Calculated properties

Calculations on RhBiS (rhodium bismuth sulfide) (#198) (3 GPa) with mBJ yield a hole mass (harmonic mean over directions) of 0.391 m_e.
With r2SCAN meta-GGA, we obtain for β-Cr2N (+1% uniaxial deformation along [1-100]) a density of states within about 0.2 eV of the Fermi level of 1.000 states/eV per atom, an energy relative to the unstrained cell of 0.877 meV/atom and a uniaxial stress, positive in tension of 3.378 GPa.
Calculations on Mo2WPd3AlGe2 (#6) with SevenNet-0 (machine-learned potential) yield a volume of 16 Å³/atom.
Measurements on unstrained Ta3N5 (Cmcm) find a volume of 12.73 Å³/atom (diffraction). With CHGNet 0.3.0 (machine-learned potential), we obtain for orthorhombic Ta3N5 ((100)-plane biaxial strain: +0.5%) a volume of 13 Å³/atom.